Q: What does DFT-PBE give for MgBe₂P₂ in P3̄m1 (-2.4% uniaxial deformation along [112̄0]) (remark: without LO-TO splitting)?
A: The maximum zone-center phonon frequency (no LO-TO splitting) is 539 cm-1.

Q: What does DFT (LDA) give for Ge3C in P-4m2 (remark: without LO-TO splitting)?
A: The maximum zone-center phonon frequency (no LO-TO splitting) is 604 cm-1.

Q: What does PBEsol+D3 give for ordered In₀.₅Al₀.₅P₀.₅As₀.₅ in R3m?
A: The wavenumber of the lowest-lying optical phonon at the Brillouin zone centre (negative if imaginary) is 57.49 cm-1.

Q: What does DFT (r2SCAN) give for ZrN in P6₃/mmc (fixed TaN cell)?
A: The C13 is 269.9 GPa, the C33 is 763.3 GPa, the C44 is 135.9 GPa, the polycrystalline Poisson's ratio ν (Hill average) is 0.323, the polycrystalline longitudinal sound velocity is 8.805 km/s and the polycrystalline transverse sound velocity is 4.500 km/s.
In the lab, unstrained ZrN (Fm-3m) shows a Poisson's ratio of 0.26.

Task: estimate the DFT (LDA) result for wurtzite CdTe in P63mc.
Answer: bulk modulus B 45 GPa
When CdTe (cubic ZnS type, F-43m) is measured, the bulk modulus is 42 GPa (mean cation polyhedral modulus, equals crystal's by symmetry).

Task: estimate the DFT-PBEsol result for a sheet of As4Se3S3 (+2% uniaxial strain along a shortest lattice vector).
Answer: in-plane transverse strain -0.464 %

Q: What does DFT-PBE give for Ta₂O₅ in Pmmn?
A: The maximum first-shell O–neighbour separation r_max is 2.223 Å.

Q: What does DFT (r2SCAN) give for ordered Sn₀.₅Ge₀.₅ in P6₃/mmc?
A: The ρ is 6.591 g/cm³, the ⟨dNN⟩ is 2.890 Å, the unit-cell parameter a is 4.019 Å, the unit cell dimension c is 6.894 Å and the minimum pair distance r_min around Sn sites is 2.890 Å.

Q: What does DFT (r2SCAN) give for ZrMoS₄ in P6̄m2 (+0.75% uniaxial deformation along [112̄0]) (remark: doubtful)?
A: The density of electronic states g(E) within roughly 0.2 eV on either side of the Fermi level is 0.138 states/eV per atom.

Q: What does DFT (r2SCAN) give for PdCrO2 in R-3m (remark: not the ground state; doubtful)?
A: The density of electronic states g(E) within roughly 0.2 eV on either side of the Fermi level is 0.137 states/eV per atom and the spin polarisation in the vicinity of the Fermi level is -14.07 %.

Task: estimate the MACE-MPA-0 (machine-learned potential) result for wurtzite InSb in P63mc (-1% biaxial strain in the (11-20) plane).
Answer: wavenumber of the lowest-lying optical phonon at the Brillouin zone centre (negative if imaginary) 34.26 cm-1

Task: estimate the SevenNet-l3i5 (machine-learned potential) result for VTiO₄ in Cmmm.
Answer: volume 11 Å^3/atom

Q: What does DFT-PBE give for Ba₂HfReO₆ in P4/mmm (under +2.25% shear between [110] and [001])?
A: The ⟨dNN⟩ is 2.219 Å, the shortest bond length from O to its first coordination sphere is 2.053 Å and the maximum first-shell O–neighbour separation r_max is 2.122 Å.

Q: What does DFT-PBE give for an ultrathin sheet of C (uniaxial ΔL/L0 = -0.5% along the in-plane direction orthogonal to a shortest lattice vector) (remark: doubtful: the k-mesh, or the interpolation on it, may be too coarse; without LO-TO splitting)?
A: The maximum zone-center phonon frequency (no LO-TO splitting) is 1595 cm-1.

Task: estimate the PET-OMat-S (machine-learned potential) result for WSiO4 in I-4m2.
Answer: G_VRH 22.13 GPa, aggregate Young's modulus Y (VRH) 57.27 GPa, highest phonon frequency at q = 0 for the cell used in the calculation 1018 cm-1 and polycrystalline Poisson's ratio ν (Hill average) 0.294

Q: What does PET-MAD-S 1.6 (machine-learned potential) give for Ta₂Nb₂WC₅ in R3̄m?
A: The C44 is 195.7 GPa, the polycrystalline Poisson's ratio ν (Hill average) is 0.273, the polycrystalline longitudinal sound velocity is 6.052 km/s, the polycrystalline transverse sound velocity is 3.380 km/s and the θD from elastic constants is 503.1 K.

Q: What does LAK give for Sn₇Si₅ in P3m1 (under biaxial strain of -3% in the (0001) plane)?
A: The density of electronic states g(E) within roughly 0.4 eV on either side of the Fermi level is 0.109 states/eV per atom and the mean in-plane stress (negative in compression) is -3.942 GPa.

Q: What does HSE06@PBE give for Mg₂SiO₄ in Fd3̄m (-2.4% uniaxial deformation along [110])?
A: The calculated band gap is 6.9 eV.
When unstrained Mg2SiO4 (forsterite, Pnma) is measured, the band gap is 8.7 eV (300 K, normal-incidence specular reflectance).

Task: estimate the GFN1-xTB (tight binding) result for Si₄Ge₃C in P4̄3m (-1% uniaxial deformation along [111]).
Answer: volume 19 Å^3/atom

Q: What does DFT (r2SCAN) give for Hf₃SnO₈ in P4/mmm?
A: The E_form is -3.2 eV atom⁻¹.

Q: What does DFT-PBEsol give for CsMnCl₃ in R3̄m (remark: not the ground state)?
A: The me* is 1.43 mₑ.

Task: estimate the HSE06@PBE result for an ultrathin sheet of PtZrS₄.
Answer: calculated smallest direct gap 2.174 eV

Q: What does PET-OMAD-S (machine-learned potential) give for LiInO2 in I41/amd (+2% uniaxial strain along [001], other dimensions held)?
A: The wavenumber of the lowest-lying optical phonon at the Brillouin zone centre (negative if imaginary) is 126.5 cm-1.

Task: estimate the GW (G₀W₀@LDA) result for ordered MoSe₁.₅Te₀.₅ in P3m1 (under biaxial strain of +1.2% in the (0001) plane).
Answer: calculated smallest direct gap 1.328 eV
When MoSe1.5Te0.5 (alloy, P63/mmc) is measured, the optical gap is 1.42 eV (1 layer, photoluminescence peak).